First-principles data

strontium calcium vanadium oxide (SrCaVO₄) (P4/nmm) / r²SCAN+U / mean atomic volume 12.7 Å3/atom
BeGeN₂ (Pna2₁) / DFT (PBE) / mean atomic volume 9.4 Å3/atom
rubidium lithium silver oxide (Rb₄LiAgO₄) (C2/m) / hybrid DFT (HSE06) / mean atomic volume 18.0 Å3/atom
Cd3C2Se2I4 (Pm) / hybrid DFT (HSE06) / mean atomic volume 42.8 Å3/atom
Si₉Sb (P2/m) / r²SCAN+rVV10 / mean atomic volume 21.3 Å3/atom
strontium lutetium aluminum oxide (SrLuAlO₄) (I4mm) / DFT (r2SCAN) / mean atomic volume 11.6 Å3/atom
silver palladium fluoride (Ag₂PdF₆) (P3̄1m) / DFT (r2SCAN) / mean atomic volume 14.2 Å3/atom
U4Ru7Sb6 (Im-3m) / DFT (PBE) / mean atomic volume 19.6 Å3/atom
ZrP2S6 (P42/m) / r²SCAN+rVV10 / mean atomic volume 23.7 Å3/atom
lutetium copper selenide (LuCuSe₂) (P2₁/c) / r²SCAN+D4 / mean atomic volume 20.1 Å3/atom
LaPd5As3 (Cmcm) / DFT (r2SCAN) / mean atomic volume 18.3 Å3/atom
La-Y-Ni-Zn compound LaYNiZn₃ (Cm) / DFT (PBE) / mean atomic volume 20.3 Å3/atom
KCuO2 (Cmcm) / DFT (r2SCAN) / mean atomic volume 17.3 Å3/atom [experiment: volume 17.33 Å³/atom (diffraction)]
Na2PtSe2 (Cmc21) / rev-vdW-DF2 / mean atomic volume 22.6 Å3/atom
cesium iron zinc arsenide (CsFe₂Zn₂As₃) (P4mm) / DFT (PBE) / mean atomic volume 21.9 Å3/atom
ScMnFe4Si4 (Pmc21) / DFT (r2SCAN) / mean atomic volume 12.7 Å3/atom
thorium protactinium oxide (Th₃PaO₈) (R3̄m) / DFT (r2SCAN) / mean atomic volume 14.4 Å3/atom
NaZnAs (P-6m2) / DFT (r2SCAN) / mean atomic volume 22.6 Å3/atom
YOCl (R-3m) / rev-vdW-DF2 / mean atomic volume 19.2 Å3/atom [experiment: YOCl (P4/nmm): volume 16.75 Å³/atom (diffraction)]
VNa₃NF₅ (P1̄) / r²SCAN+U / mean atomic volume 13.4 Å3/atom
Al₃O₄F (P3̄) / r²SCAN+rVV10 / mean atomic volume 8.9 Å3/atom
calcium vanadium oxide (CaVO₂) (Fd3̄m) / DFT (r2SCAN) / mean atomic volume 11.5 Å3/atom
dipotassium sulfite (P3̄m1) / r²SCAN+rVV10 / mean atomic volume 17.3 Å3/atom
scandium molybdenum iron boride (ScMoFeB₂) (Cmmm) / DFT (r2SCAN) / mean atomic volume 11.2 Å3/atom
cesium magnesium phosphide (Cs₄MgP₂) (R3̄m) / r²SCAN+rVV10 / mean atomic volume 44.9 Å3/atom
Sc₂BC₂ (I4/mmm) / DFT (PBE) / mean atomic volume 11.9 Å3/atom
ScTiO₆As (Pna2₁) / DFT (r2SCAN) / mean atomic volume 12.2 Å3/atom
AgNCl (Fddd) / r²SCAN+rVV10 / mean atomic volume 23.2 Å3/atom
Cd3O2Cl2 (P21/c) / DFT (r2SCAN) / mean atomic volume 18.5 Å3/atom
Li₅NCl₂ (Immm) / DFT (r2SCAN) / mean atomic volume 15.3 Å3/atom
NaCoC₂O₆ (R3) / DFT (r2SCAN) / mean atomic volume 10.1 Å3/atom
Al₃BN₄ (I4̄2m) / DFT (r2SCAN) / mean atomic volume 9.2 Å3/atom